Ag3PS4 (P63mc) / r2SCAN+D4 / formation energy: -0.25 eV atom⁻¹
CrFe2MgO6 (No. 33) / r²SCAN / net magnetic moment μ: 0.00 μ_B/atom
alpha-quartz germanium(IV) oxide (No. 152), compare: structure / RPBE / GGA-RPBE atomic volume: 15.13 A^3/atom / RPBE enthalpy of formation ΔH_f at 0 K: -1.467 eV atom⁻¹ [experiment: volume = 13.53 Å³/atom (diffraction), formation enthalpy = -537.6 kJ/mol, or -1.857 eV/atom (hexagonal)]
SrTl2In2 (I4/mmm) / r²SCAN / net magnetic moment μ: 0.00 μ_B/atom
Ge3Ni4Sr (No. 123) / r²SCAN / formation energy: -0.35 eV atom⁻¹
Mn5Rh7Te2 (R-3m) / r²SCAN / μ₀H_A (r²SCAN): 0.5 T / hardness parameter κ calculated with r2SCAN: 0.43 / r2SCAN upper bound on the energy product: 378 kJ/m³ / r2SCAN saturation magnetization μ_0M_s: 1.43 T
Cs2F13Rh2 (No. 2) / r²SCAN / net magnetic moment μ: 0.00 μ_B/atom
BeNiSi2Y (No. 119) / r²SCAN / formation energy: -0.72 eV atom⁻¹
O8Sb2Sr3 (No. 166) / r²SCAN / atomic volume: 15.8 A^3/atom
AsMn2TeTl (No. 40) / r2SCAN+rVV10 / calculated electronic band gap: 0.00 eV
Cu5F14 (No. 2), transition: Curie / PBE force theorem, Monte Carlo / Curie temperature T_C from force-theorem exchange parameters: 281 K
Mn4NaO8 (No. 12) / r²SCAN / atomic volume: 12.4 A^3/atom
Rb2GeAs2 (Ibam) / HSE / calculated electronic band gap: 1.62 eV
AgAs2Nd (No. 62) / r²SCAN / formation energy: -0.91 eV atom⁻¹
F13Mn4 (No. 1) / r2SCAN+rVV10 / atomic volume: 11.7 A^3/atom
In2Ni7O26Si8 (No. 1), compare: mixture / RPBE / GGA-RPBE atomic volume: 10.96 A^3/atom / RPBE enthalpy of formation ΔH_f at 0 K: -1.706 eV atom⁻¹ / largest atomic magnetic moment calculated with the RPBE functional: 1.60 Bohr magnetons
SrPtB (P213) / r²SCAN / G-modulus: 18 GPa / elastic modulus (E): 51 GPa
Ba2BiNZn (No. 11) / r2SCAN+rVV10 / mass density: 5.81 g/cc / cohesive energy E_c: 3.41 eV atom⁻¹
BaO3V (No. 99) / r2SCAN+U / FM stabilisation energy against the most favourable competing order: -48.3 meV per magnetic atom
Hg2Ni2SF6 (Fd-3m) / r²SCAN / formation energy: -1.77 eV atom⁻¹
BeGe2Li5Zn (No. 156) / r²SCAN / G-modulus: 47.1 GPa / elastic modulus (E): 109 GPa
fcc elemental iron (No. 225) / r²SCAN / formation energy: 0.10 eV atom⁻¹
BeN2Th (No. 122), spin-unpolarized / GGA-PBE / atomic volume: 12.1 A^3/atom
BaHgSnSr (No. 216) / r²SCAN / net magnetic moment μ: 0.00 μ_B/atom